First-principles data

HSE06 hybrid DFT run on BaSn2Te3 [Pmc21], (110) surface, 8.2 Å film finished: calculated band gap = 1.50 eV
DFT-LDA run on AgPbI₃ [Cmc2₁] finished: calculated band gap = 2.16 eV
HSEsol run on Sc5AuAl4 [P4/mmm], (110) surface, 9.5 Å film finished: calculated band gap = 0.00 eV
HISS run on Rh₅CuAl₄ [P4/mmm] finished: calculated band gap = 0.00 eV
GGA-PBEsol run on Cd₄MnS₄Se [I-4] finished: calculated band gap = 0.47 eV
HSE06 hybrid DFT run on CaZn₂Si₂ [I4/mmm] finished: calculated band gap = 0.00 eV
HSE12s run on Rb2KOCl [Cmcm], (110) surface, 3.9 Å film finished: calculated band gap = 1.78 eV
r2SCAN meta-GGA run on NaAg₄Cl₅ [I4/mmm] finished: calculated band gap = 1.67 eV
r2SCAN meta-GGA run on In₃PAs₂ [Imm2], (100) face, t_film = 6.4 Å finished: calculated band gap = 0.80 eV [experiment: bulk In3PAs2 (alloy, F-43m): band gap 0.7 eV (0 K, transmission edge and photoluminescence)]
DFT-LDA run on MgCd₄Se₂Te₃ [R3m], (11-20) face, t_film = 4.5 Å finished: calculated band gap = 2.24 eV
HSE06 hybrid DFT run on Na₄Cd₄AsP₃ [P-43m] finished: calculated band gap = 0.68 eV
MS0 run on Sb3Se4 [R-3m] finished: calculated band gap = 0.00 eV
HISS run on Au₂In₂Bi [Cmc2₁], (100) face, t_film = 6.4 Å finished: calculated band gap = 0.00 eV
HISS run on HfCoAl2, (001) film, about 13 Å thick (on the ordered crystal's own axes) finished: calculated band gap = 0.00 eV
HSEsol run on AgAl [P2₁/m], (001) face, t_film = 19.9 Å finished: calculated band gap = 0.00 eV
HISS run on SrMg₅P₄ [P-3m1], (11-20) face, t_film = 6.3 Å finished: calculated band gap = 1.86 eV
TM run on MgS₂ [Pa-3], (001) face, t_film = 12.1 Å finished: calculated band gap = 2.67 eV
HISS run on Pd₁₃Ni₂ [P-1], (100) face, t_film = 9.3 Å finished: calculated band gap = 0.00 eV
evGW0@r2SCAN run on half-Heusler LiMgBi [F-43m] finished: calculated band gap = 1.44 eV [experiment: band gap 0.4 eV (antifluorite type)]
r2SCAN+D3(BJ) run on In₂Sb₂Se₃Te₃ [C2/m] finished: calculated band gap = 0.00 eV
vdW-DF-C09 run on Sr₄Pd₈BiSb₃ [Fmm2] finished: calculated band gap = 0.00 eV
GGA-PBEsol run on Au₄Ag₅In, (100)-oriented slab, with a thickness of about 7 Å, orientation given in the ordered crystal's own axes finished: calculated band gap = 0.00 eV
HSE06 hybrid DFT run on Pb₄SSe₂Te [P4/mmm] finished: calculated band gap = 0.51 eV
HISS run on Cs₂K₂HgSb₂ [R-3m], (11-20) face, t_film = 9.1 Å finished: calculated band gap = 1.04 eV